crystal & space group & measured & method & remark & result \\
\hline
ZrO2: monoclinic ZrO2 with 1 N and 3 H added, and 2 O removed, in charge state +2, structure 2f5448 & - & - & r2SCAN & - & energy from the start -0.60 eV \\
orthorhombic Sr3InP3 & Pnma, #62 & - & r2SCAN & - & formation energy -1.16 eV/atom \\
Ta-doped (10^20.6 cm⁻³) WSe2 alloyed with 10% MoSe2 and grown at 1100 °C with an anion share of 0.6 & - & - & VASP (PBEsol with hybrid band edges) & an upper limit & log10 of the compensating charge per cm³ 12 \\
monoclinic CsTlO & C2/m, #12 & - & r2SCAN+rVV10 & - & magnetic moment 0.00 μB/atom \\
triclinic CaYPd2 & P1, #1 & - & r2SCAN & - & formation energy -0.75 eV/atom \\
cubic NiAsSe & P213, #198 & volume = 16.66 Å³/atom (diffraction) & r2SCAN & - & volume 16.6 Å³/atom \\
tetragonal LuAu4 & I4/m, #87 & - & r2SCAN+rVV10 & - & computed band gap 0.00 eV \\
tetragonal HfPSe & P4/nmm, #129 & - & r2SCAN & - & magnetic moment 0.00 μB/atom \\